formula  symmetry  method  remark  result  experimental value
diaspore (aluminum oxyhydroxide)  -  r2SCAN+rVV10  -  lattice constant a 9.398 Å; lattice constant b 2.837 Å; lattice constant c 4.379 Å  a = 9.425, b = 2.845, c = 4.401 Å (diffraction, on the paper's own axes)
wurtzite copper hydride  -  revPBE  -  formation energy 0.19 eV per atom  formation enthalpy = 5.1 kcal/mol (298 K)
MnIrSn  F-43m  PBE0  -  formation energy -0.36 eV per atom  -
CdI2-type cobalt(II) bromide  -  PBE+D3  D3 may have made this false  spin moment of Co 2.45 μB  ordered moment = 2.8 μB (for Co, by neutron diffraction)